Within r2SCAN+rVV10 shifted to the HSE06 gap, Ag2SnTe2 (space group C2/c) is found to have a refractive index in the long-wavelength limit of 4.39, a high-frequency dielectric constant ε_∞ of 19.3, a n(589 nm) of 4.48, a Δn(λ → ∞) of 0.898, a birefringence at 589 nm of 2.514 and a direct absorption onset at α = 1 μm⁻¹ of 1.02 eV.

Within r2SCAN+rVV10 shifted to the HSE06 gap, C2H6N2O (space group P212121) is found to have a refractive index in the long-wavelength limit of 1.56, a high-frequency dielectric constant ε_∞ of 2.45, a n(589 nm) of 1.58, a Δn(λ → ∞) of 0.100, a birefringence at 589 nm of 0.104 and an Abbe number (ν_d) of 54.

Within r2SCAN+rVV10 shifted to the HSE06 gap, GaPaI6 (space group C2/m) is found to have a refractive index in the long-wavelength limit of 2.34, a high-frequency dielectric constant ε_∞ of 5.50, a n(589 nm) of 2.76, a Δn(λ → ∞) of 0.208, a birefringence at 589 nm of 0.529 and a direct absorption onset at α = 1 μm⁻¹ of 2.15 eV.

Sr5FeMo4O15 (space group P1) was studied in r2SCAN+U shifted to the HSE06 gap, where its refractive index in the long-wavelength limit equals 2.67, its high-frequency dielectric constant ε_∞ equals 7.14, its n(589 nm) equals 2.73, its Δn(λ → ∞) equals 0.077, its birefringence at 589 nm equals 1.255 and its direct absorption onset at α = 1 μm⁻¹ equals 1.41 eV.

Within r2SCAN shifted to the HSE06 gap, dipotassium molybdate (space group C2/m) is found to have a refractive index in the long-wavelength limit of 1.75, a high-frequency dielectric constant ε_∞ of 3.07, a n(589 nm) of 1.78, a Δn(λ → ∞) of 0.017, a birefringence at 589 nm of 0.018 and an Abbe number (ν_d) of 35.

Measurements on TiCl3 (P63/mcm) find a refractive index of 1.85 (at 700 nm, optical interference during film growth). Within r2SCAN+U+rVV10 shifted to the HSE06 gap, titanium(III) chloride (space group P-1) is found to have a refractive index in the long-wavelength limit of 1.93, a high-frequency dielectric constant ε_∞ of 3.74, a n(589 nm) of 2.00, a Δn(λ → ∞) of 0.138, a birefringence at 589 nm of 0.187 and a direct absorption onset at α = 1 μm⁻¹ of 2.66 eV.

Experiment gives Pb3(AsO4)2 (P21/c) a refractive index of 2.14 (at 589 nm). Within r2SCAN shifted to the HSE06 gap, Pb3(AsO4)2 (space group P21/c) is found to have a refractive index in the long-wavelength limit of 2.06, a high-frequency dielectric constant ε_∞ of 4.24, a n(589 nm) of 2.11, a Δn(λ → ∞) of 0.045, a birefringence at 589 nm of 0.049 and an Abbe number (ν_d) of 27.

Within r2SCAN+rVV10 shifted to the HSE06 gap, RbAuCl2 (space group P63/mmc) is found to have a refractive index in the long-wavelength limit of 1.58, a high-frequency dielectric constant ε_∞ of 2.49, a n(589 nm) of 1.60, a Δn(λ → ∞) of 0.162, a birefringence at 589 nm of 0.172 and an Abbe number (ν_d) of 37.

Within r2SCAN+rVV10 shifted to the HSE06 gap, FeZr6Cl14 (space group Cmce) is found to have a refractive index in the long-wavelength limit of 2.27, a high-frequency dielectric constant ε_∞ of 5.18, a n(589 nm) of 2.56, a Δn(λ → ∞) of 0.027, a birefringence at 589 nm of 0.062 and a direct absorption onset at α = 1 μm⁻¹ of 2.35 eV.

Within r2SCAN+rVV10 shifted to the HSE06 gap, C10H9CuN2O8 (space group P-1) is found to have a refractive index in the long-wavelength limit of 1.86, a high-frequency dielectric constant ε_∞ of 3.46, a n(589 nm) of 1.96, a Δn(λ → ∞) of 0.453, a birefringence at 589 nm of 0.579 and a direct absorption onset at α = 1 μm⁻¹ of 2.86 eV.

Na4U3ZrN8 (space group R-3m) was studied in r2SCAN shifted to the HSE06 gap, where its refractive index in the long-wavelength limit equals 2.46, its high-frequency dielectric constant ε_∞ equals 6.05, its n(589 nm) equals 2.67, its Δn(λ → ∞) equals 0.520, its birefringence at 589 nm equals 0.724 and its direct absorption onset at α = 1 μm⁻¹ equals 2.51 eV.

Within r2SCAN+U shifted to the HSE06 gap, layered LCO (space group R-3m) is found to have a refractive index in the long-wavelength limit of 2.21, a high-frequency dielectric constant ε_∞ of 4.89, a n(589 nm) of 2.29, a Δn(λ → ∞) of 0.201, a birefringence at 589 nm of 0.226 and an Abbe number (ν_d) of 20.

Within r2SCAN+rVV10 shifted to the HSE06 gap, alpha-titanium nitride bromide is found to have a refractive index in the long-wavelength limit of 2.69, a high-frequency dielectric constant ε_∞ of 7.22, a n(589 nm) of 2.83, a Δn(λ → ∞) of 0.543, a birefringence at 589 nm of 0.578 and a direct absorption onset at α = 1 μm⁻¹ of 1.60 eV.

Sr2CdAsP (space group Cmc21) was studied in r2SCAN+rVV10 shifted to the HSE06 gap, where its refractive index in the long-wavelength limit equals 2.91, its high-frequency dielectric constant ε_∞ equals 8.46, its n(589 nm) equals 3.47, its Δn(λ → ∞) equals 0.054, its birefringence at 589 nm equals 0.074 and its direct absorption onset at α = 1 μm⁻¹ equals 1.62 eV.

InSiTe3 (space group C2/m) was studied in r2SCAN+rVV10 shifted to the HSE06 gap, where its refractive index in the long-wavelength limit equals 3.23, its high-frequency dielectric constant ε_∞ equals 10.4, its n(589 nm) equals 3.83, its Δn(λ → ∞) equals 0.399, its birefringence at 589 nm equals 0.701 and its direct absorption onset at α = 1 μm⁻¹ equals 1.46 eV.

Al3CrS6 (space group R3) was studied in r2SCAN shifted to the HSE06 gap, where its refractive index in the long-wavelength limit equals 2.59, its high-frequency dielectric constant ε_∞ equals 6.72, its n(589 nm) equals 2.76, its Δn(λ → ∞) equals 0.071, its birefringence at 589 nm equals 0.098 and its Abbe number (ν_d) equals 11.

Mg3Ta2O8 (space group C2/c) was studied in r2SCAN shifted to the HSE06 gap, where its refractive index in the long-wavelength limit equals 1.86, its high-frequency dielectric constant ε_∞ equals 3.46, its n(589 nm) equals 1.89, its Δn(λ → ∞) equals 0.022, its birefringence at 589 nm equals 0.024 and its Abbe number (ν_d) equals 42.

Within r2SCAN+rVV10 shifted to the HSE06 gap, La3CuSnSe7 (space group P63) is found to have a refractive index in the long-wavelength limit of 2.77, a high-frequency dielectric constant ε_∞ of 7.67, a n(589 nm) of 3.06, a Δn(λ → ∞) of 0.059, a birefringence at 589 nm of 0.076 and a direct absorption onset at α = 1 μm⁻¹ of 2.51 eV.

C15H13ClN2O (space group P21) was studied in r2SCAN+rVV10 shifted to the HSE06 gap, where its refractive index in the long-wavelength limit equals 1.79, its high-frequency dielectric constant ε_∞ equals 3.21, its n(589 nm) equals 1.85, its Δn(λ → ∞) equals 0.200, its birefringence at 589 nm equals 0.236 and its Abbe number (ν_d) equals 19.

K4HgBi2 (space group R-3m) was studied in r2SCAN+rVV10 shifted to the HSE06 gap, where its refractive index in the long-wavelength limit equals 2.61, its high-frequency dielectric constant ε_∞ equals 6.83, its n(589 nm) equals 4.11, its Δn(λ → ∞) equals 0.946, its birefringence at 589 nm equals 3.588 and its direct absorption onset at α = 1 μm⁻¹ equals 1.49 eV.

C20H15AuN2Sn (space group C2/c) was studied in r2SCAN+rVV10 shifted to the HSE06 gap, where its refractive index in the long-wavelength limit equals 1.80, its high-frequency dielectric constant ε_∞ equals 3.25, its n(589 nm) equals 1.85, its Δn(λ → ∞) equals 0.058, its birefringence at 589 nm equals 0.061 and its Abbe number (ν_d) equals 24.

SrLuAgS3 (space group C2/m) was studied in r2SCAN shifted to the HSE06 gap, where its refractive index in the long-wavelength limit equals 2.42, its high-frequency dielectric constant ε_∞ equals 5.85, its n(589 nm) equals 2.57, its Δn(λ → ∞) equals 0.031, its birefringence at 589 nm equals 0.068 and its direct absorption onset at α = 1 μm⁻¹ equals 2.69 eV.

PaSBr3 (space group C2/m) was studied in r2SCAN+rVV10 shifted to the HSE06 gap, where its refractive index in the long-wavelength limit equals 2.35, its high-frequency dielectric constant ε_∞ equals 5.53, its n(589 nm) equals 2.59, its Δn(λ → ∞) equals 0.333, its birefringence at 589 nm equals 0.484 and its direct absorption onset at α = 1 μm⁻¹ equals 2.73 eV.

Within r2SCAN+rVV10 shifted to the HSE06 gap, BaLaAuTe2Se (space group Cmcm) is found to have a refractive index in the long-wavelength limit of 2.88, a high-frequency dielectric constant ε_∞ of 8.31, a n(589 nm) of 3.39, a Δn(λ → ∞) of 0.021, a birefringence at 589 nm of 0.157 and a direct absorption onset at α = 1 μm⁻¹ of 1.97 eV.

Within r2SCAN+rVV10 shifted to the HSE06 gap, Tl2InGaSe4 (space group I-4) is found to have a refractive index in the long-wavelength limit of 2.79, a high-frequency dielectric constant ε_∞ of 7.80, a n(589 nm) of 3.17, a Δn(λ → ∞) of 0.396, a birefringence at 589 nm of 0.531 and a direct absorption onset at α = 1 μm⁻¹ of 2.60 eV.

LiBaTmTe3 (space group Cmcm) was studied in r2SCAN+rVV10 shifted to the HSE06 gap, where its refractive index in the long-wavelength limit equals 2.64, its high-frequency dielectric constant ε_∞ equals 6.95, its n(589 nm) equals 2.96, its Δn(λ → ∞) equals 0.081, its birefringence at 589 nm equals 0.250 and its direct absorption onset at α = 1 μm⁻¹ equals 2.19 eV.

Within r2SCAN+rVV10 shifted to the HSE06 gap, Na2ThGeSe4 (space group P2/m) is found to have a refractive index in the long-wavelength limit of 2.73, a high-frequency dielectric constant ε_∞ of 7.45, a n(589 nm) of 3.05, a Δn(λ → ∞) of 0.311, a birefringence at 589 nm of 0.471 and a direct absorption onset at α = 1 μm⁻¹ of 2.64 eV.

Sr4Sn2Se9 (space group Pbam) was studied in r2SCAN+rVV10 shifted to the HSE06 gap, where its refractive index in the long-wavelength limit equals 2.64, its high-frequency dielectric constant ε_∞ equals 6.95, its n(589 nm) equals 3.16, its Δn(λ → ∞) equals 0.255, its birefringence at 589 nm equals 0.636 and its direct absorption onset at α = 1 μm⁻¹ equals 1.87 eV.

RbSmP4O12 (space group C2/c) was studied in r2SCAN shifted to the HSE06 gap, where its refractive index in the long-wavelength limit equals 1.60, its high-frequency dielectric constant ε_∞ equals 2.58, its n(589 nm) equals 1.62, its Δn(λ → ∞) equals 0.026, its birefringence at 589 nm equals 0.027 and its Abbe number (ν_d) equals 79.

Within r2SCAN+rVV10 shifted to the HSE06 gap, C12H12Br2MnN4O2 (space group C2/c) is found to have a refractive index in the long-wavelength limit of 1.84, a high-frequency dielectric constant ε_∞ of 3.38, a n(589 nm) of 1.91, a Δn(λ → ∞) of 0.207, a birefringence at 589 nm of 0.254 and a direct absorption onset at α = 1 μm⁻¹ of 2.75 eV.

Within r2SCAN+rVV10 shifted to the HSE06 gap, CsNaZrCl6 (space group P-31c) is found to have a refractive index in the long-wavelength limit of 1.65, a high-frequency dielectric constant ε_∞ of 2.74, a n(589 nm) of 1.69, a Δn(λ → ∞) of 0.006, a birefringence at 589 nm of 0.006 and an Abbe number (ν_d) of 29.

Within r2SCAN+U shifted to the HSE06 gap, iron dititanate (space group Cmcm) is found to have a refractive index in the long-wavelength limit of 2.27, a high-frequency dielectric constant ε_∞ of 5.15, a n(589 nm) of 2.49, a Δn(λ → ∞) of 0.139, a birefringence at 589 nm of 0.180 and a direct absorption onset at α = 1 μm⁻¹ of 2.03 eV.